First-principles data

| formula | space group | system | functional | remark | result | experiment |
|---|---|---|---|---|---|---|
| tetragonal Ba2ZrSnO6 | P4/mmm | - | r2SCAN | - | calculated band gap 3.01 eV | BaZr0.5Sn0.5O3 (alloy, Pm-3m): band gap 4.2 eV (UV-vis diffuse reflectance at room temperature) |
| cubic Ag2SiF6 | Fm-3m | - | GW (G0W0 from PBE) | - | calculated smallest direct gap 6.022 eV | - |
| orthorhombic Ga4As3Bi | Pmm2 | +1.5% (001) biaxial strain, out-of-plane dimension fixed | r2SCAN | - | mean distance to the nearest neighbour 2.517 Å; shortest distance from As to its first shell of neighbours 2.467 Å; longest distance from As to its first shell of neighbours 2.518 Å | - |
| trigonal NiCo2Al2 | P3m1 | - | LDA | doubtful | largest spin moment on one atom 0.739 μB | - |
| hexagonal MoSeS | P-6m2 | +1.5% (0001) biaxial strain, out-of-plane dimension fixed | HSE06@PBE | - | calculated band gap 0.88 eV | MoSeS (P3m1): optical gap 1.68 eV (film, 1 layer, photoluminescence) |
| WMo2VTe8 | Pm | -1.2% biaxial strain in the (001) plane | PBE+D3(BJ) | - | volume 23.5 Å³/atom | - |
| trigonal CdHgSTe | P3m1 | -0.5% uniaxial deformation along [0001] | PBEsol+D3 | - | lowest optical phonon at the zone centre (negative if imaginary) 12.55 cm⁻¹ | - |
| tetragonal BaPbTiSnO6 | I-4m2 | - | PBE0 | - | calculated band gap 4.97 eV | - |
| beta-Ge3N4 | P63/m | - | r2SCAN | - | static permittivity 9.3 | Ge3N4 (phase not stated): static permittivity 6.5 (film) |
| InGaO3 | R-3 | +2% biaxial strain in the (0001) plane | PBE | - | lowest optical phonon at the zone centre (negative if imaginary) 120.8 cm⁻¹ | - |
| rhombohedral ordered In0.8Ga0.2Bi | R3m | - | PBE+D4 | - | calculated band gap 0.00 eV | - |
| monoclinic As2SiWO8 | Pm | with the lattice vectors of Sb2SiWO8 | PBE0@PBE | - | calculated band gap 4.35 eV | - |
| zinc-blende CdS | - | biaxially strained by -1% in the (110) plane | PBEsol | - | volume 24.6 Å³/atom | unstrained CdS (F-43m): volume 24.81 Å³/atom (diffraction) |
| hexagonal Mo2NbN3 | P-6 | - | LAK | - | calculated band gap 0.00 eV | - |
| TaNi2 | I4/mmm | +1.5% biaxial strain in the (100) plane | EAM (force field) | - | lowest optical phonon at the zone centre (negative if imaginary) 161.8 cm⁻¹ | - |
| rhombohedral Sb3AsSe3 | R3m | -1.2% uniaxial deformation along [1-100] | PBE+D3 | doubtful | hole mass (harmonic mean over directions) 0.700 m_e | - |
| 8H-SiC | - | +1.5% uniaxial deformation along [11-20] | GFN1-xTB (tight binding) | - | mean electron mass 0.55 m_e | unstrained SiC (α, wurtzite, P63mc): electron mass 0.6 m_e |
| tetragonal PbTi2GeO6 | P4mm | - | rev-vdW-DF2 | - | hole mass (harmonic mean over directions) 0.603 m_e | - |
| HfSTe | - | 2D form, +2.4% in-plane biaxial strain | PBEsol | - | ionization energy 4.64 eV | - |
| Au2CuInSn | P3m1 | -3% biaxial strain in the (11-20) plane | r2SCAN | - | lattice constant a 4.489 Å; lattice constant c 5.418 Å; density 11.72 g/cm³; mean distance to the nearest neighbour 2.683 Å; shortest distance from In to its first shell of neighbours 2.703 Å; longest distance from In to its first shell of neighbours 3.344 Å | - |
| CdZnS2 | P-4m2 | on the lattice of CdZnSe2 | PBEsol | - | shear modulus (Hill average) 24.60 GPa; Young's modulus (Hill average) 59.73 GPa; elastic constant C11 71.18 GPa; elastic constant C12 8.35 GPa; elastic constant C13 23.76 GPa | - |
| monoclinic CoPtNi2Si4 | Pm | - | r2SCAN | - | density of states within about 0.4 eV of the Fermi level 0.270 states/eV per atom | - |
| Cd6S2SeTe3 | Cm | - | SevenNet-0 (machine-learned potential) | - | energy of formation -0.54 eV/atom | - |
| HfTi2Nb3C5N | Cm | - | PBE | - | density of states within about 0.4 eV of the Fermi level 0.294 states/eV per atom | - |
| orthorhombic ordered Sn0.5Si0.5O2 | Cmmm | - | PBEsol | - | lattice constant a 6.278 Å; lattice constant b 6.436 Å; lattice constant c 2.956 Å; density 5.861 g/cm³; mean distance to the nearest neighbour 1.844 Å; shortest distance from O to its first shell of neighbours 1.770 Å | - |
| monoclinic Co3Ni | P2/m | - | PBEsol | - | energy of formation -0.01 eV/atom | - |
| cassiterite (SnO2) | - | - | SevenNet-0 (machine-learned potential) | without LO-TO splitting | top optical phonon 699 cm-1 | highest zone-centre phonon 782 cm⁻¹ (rutile, single crystal, B2g) |
| La3In | P63/mmc | -3.6% biaxial strain in the (10-10) plane, other dimensions held | vdW-DF | - | density of states within about 0.2 eV of the Fermi level 1.419 states/eV per atom; energy relative to the unstrained cell 23.75 meV/atom; mean in-plane stress, positive in tension -3.427 GPa | - |
| rhombohedral BePbSTe | R3m | - | LDA | doubtful: it includes the strain energy of another functional's geometry | energy of formation -0.50 eV/atom | - |
| rhombohedral NiCoO2 | R-3m | - | PBEsol | - | mean Fermi velocity 2.169 10⁵ m/s | - |
| orthorhombic TiSi2C3 | Cmc21 | - | PBEsol | doubtful | mean electronic relative permittivity 11.43; long-wavelength refractive index (mean over directions) 3.380 | - |
| CdPdO2 | P4/mmm | - | PBE | - | bulk modulus 125 GPa | - |